[PBEsol] CaZrP2 (11-20) surface in R3m, No. 160, 5.7 Å thick layer (remark: doubtful: the gap is so narrow that the bands may be crossed or inverted): calculated minimum vertical band gap = 0.151 eV
[optB88-vdW] Sr4Ti4O11 in Pmm2, No. 25: density of states within about 0.4 eV of the Fermi energy = 0.291 states/eV per atom, spin polarization near the Fermi level = 6.87 %, largest on-site spin moment = 0.312 Bohr magnetons
[r2SCAN+D3(BJ)] NbMoSe4 in C2/m, No. 12, nanosheet, 3-layer: vacuum work function = 5.7 eV
[r2SCAN] Ti2Rh2AsP in P-4m2, No. 115: calculated E_g = 1.0 eV
[r2SCAN] CoMn2TiO6 in R3, No. 146, Sn_Mn center (site 1 of 2), substituted fraction x = 1/8 (remark: doubtful: two programs disagree under PBEsol): substitutional energy = 1.3 eV
[HSE06] InGaS3 in P61, Sn substituting for In, 1 in 6: calculated widest band gap in the vicinity of the Fermi level = 1.492 eV, calculated energy of the lowest unoccupied state relative to the highest occupied state = 0.668 eV, net spin magnetic moment per cell = 1 Bohr magnetons, largest on-site spin moment = 0.243 Bohr magnetons [lab value: undoped InGaS3 (P61): band gap = 2.73 eV (imaging spectroscopic ellipsometry)]
[PBEsol] BaSrTe2 in R3m: directionally averaged hole effective mass (harmonic mean) = 0.339 m0, Hill shear modulus = 17.49 GPa, isotropic Young's modulus in the Voigt–Reuss–Hill (VRH) scheme = 44.60 GPa, elastic constant C11 = 50.35 GPa, elastic constant C12 = 23.08 GPa
[AM05] V2WRh in P4/mmm, No. 123: density of states within about 0.4 eV of the Fermi energy = 1.092 states/eV per atom
[HSEsol] Al3In5O12 in Imm2 (remark: doubtful: it includes the strain energy of another functional's geometry): ΔE_mix vs. P63/mmc Al2O3 and P63/mmc In2O3 = 142.6 meV/atom
[optPBE-vdW] Ba3CaMg4Bi8 in I4mm: volume per atom = 34 A^3/atom
[r2SCAN] Cs2AgFeCl6 (cesium silver iron chloride) in Fm-3m, No. 225 (remark: not the ground state): magnetic moment = 0.5 μB/atom
[HSE06] Au3AgSn3 in R-3, (10-11) surface, 12.9 Å film (remark: doubtful: it includes the strain energy of another functional's geometry): surface formation energy = 0.5 J m-2
[r2SCAN+D3(BJ)] chalcopyrite AGS in I-42d, No. 122, Ru_Ga center, substituted fraction x = 1/10: net spin magnetic moment per cell = 1 Bohr magnetons, largest on-site spin moment = 0.602 Bohr magnetons
[optB88-vdW] Cs2Li4AsSb in Pmm2, No. 25, Pt_Li center (next to 1 As, 3 Li and 2 Sb), substituted fraction x = 1/16: calculated energy of the lowest unoccupied state relative to the highest occupied state = 0.000 eV
[HSE06] CsCaP in P4/nmm, No. 129, V_P^0 center, 48-atom supercell, elemental reference states (remark: doubtful: it includes the strain energy of another functional's geometry): defect formation energy = 4.1 eV
[MS0] MgPd6Ag5 (010) surface in Cmmm, No. 65, 12.0 Å thick layer (remark: doubtful): density of states within about 0.2 eV of the Fermi energy = 0.398 states/eV per atom
[PBEsol] MnCo3 (100) surface in I4/mmm, No. 139, 6.9 Å thick layer: vacuum work function = 4.7 eV
[HSE06] Au3Cu2Ge (110) surface in P4/mmm, No. 123, 4.4 Å thick layer: vacuum work function = 4.7 eV
[r2SCAN+SOC] Ca2CuN2 in I4/mmm, No. 139: density of states within about 0.4 eV of the Fermi energy = 0.602 states/eV per atom
[HSE06] ZrTi6N7 in I4/mmm, Cl substituting for N (site 1 of 4), 7.14% Cl: density of states within about 0.4 eV of the Fermi energy = 0.258 states/eV per atom
[r2SCAN] Zr3NbC2N2 in P-6m2, (11-20) surface, 7.9 Å film: average nearest-neighbor distance = 2.165 angstrom, film thickness measured between the outermost atomic centers = 6.398 angstrom, minimum atomic pair distance r_min = 2.067 angstrom
[r2SCAN] Sc4CNO2 (100) surface in I4/mmm, No. 139, 4.5 Å thick layer (remark: doubtful): density of states within about 0.2 eV of the Fermi energy = 0.382 states/eV per atom
[HSE06] MgCd4Se2Te3 (010) surface in Cm, No. 8, 6.7 Å thick layer: average nearest-neighbor distance = 2.650 angstrom, film thickness measured between the outermost atomic centers = 4.995 angstrom, minimum atomic pair distance r_min = 2.506 angstrom
[optB86b-vdW] ordered WS1.5Te0.5 in Cm, No. 8, nanosheet, number of layers: 1 (remark: doubtful): EA = 4.4 eV